Calculated properties

DFT-PBEsol run on Cr2In (space group I4/mmm) finished: elastic constant C13 = 132.0 GPa, elastic constant C33 = 221.6 GPa, elastic constant C44 = 94.59 GPa, Hill-averaged Poisson ratio = 0.284, longitudinal sound speed in the polycrystalline material = 5.863 km/s, vt (polycrystal) = 3.221 km/s
DFT-r2SCAN run on In3GaS4Te2 (space group #1) finished: calculated bandgap = 1.7 eV
DFT (LDA) run on 4H-ZnS (space group #186), at 5 GPa finished: volume per atom = 18 A^3/atom; vs experimental value: ZnS (4-layer polytype, P63mc) at ambient pressure: volume 19.81 Å³/atom (diffraction)
DFT-HSE06 run on Zr2N2O (space group C2/m) finished: softest optical mode frequency at q = 0 (negative if unstable) = 128.3 cm-1
DFT-HSE06 run on Y2CoPdC (space group #123) finished: volume per atom = 18 A^3/atom
WC run on LiScNiSi (space group F-43m) finished: volume per atom = 13 A^3/atom
DFT-HSE06 run on Ag2AuIn (space group #160), on the lattice of Ag2ZnIn (remark: doubtful) finished: ⟨vF⟩ = 12.36 10⁵ m/s
LDA+U run on LiSmS2 (space group R-3m) finished: net magnetic moment μ = 1.3 Bohr magnetons per atom
DFT-r2SCAN run on Ga6PAs4Sb (space group #156) finished: volume per atom = 23 A^3/atom
MACE-MPA-0 (machine-learned potential) run on RuCu2 (space group Cmcm) finished: bulk elastic modulus = 181 GPa
PET-OMAD-S (machine-learned potential) run on Sr2Ta2O7 (space group C2/m) finished: Hill shear modulus = 24.49 GPa, modulus of elasticity (Hill average) = 67.21 GPa, Hill-averaged Poisson ratio = 0.372, longitudinal sound speed in the polycrystalline material = 4.649 km/s, vt (polycrystal) = 2.098 km/s, elastic-constant Debye temperature TD = 270.7 K
DFT-PBEsol run on Ag3SbS2Te2 (space group #5) (remark: doubtful: the gap is so narrow that the bands may be crossed or inverted) finished: calculated Eg (direct) = 0.117 eV
MACE-MPA-0 (machine-learned potential) run on AuGaS2 (space group #84) finished: softest optical mode frequency at q = 0 (negative if unstable) = 50.43 cm-1
vdW-DF3-opt2 run on hexagonal NbB2 finished: softest optical mode frequency at q = 0 (negative if unstable) = 420.4 cm-1
DFT-HSE06 run on In3GaP3As (space group #25) finished: calculated bandgap = 1.2 eV
WC run on LiCu2SbS4 (space group #121) finished: formation energy = -0.5 eV atom⁻¹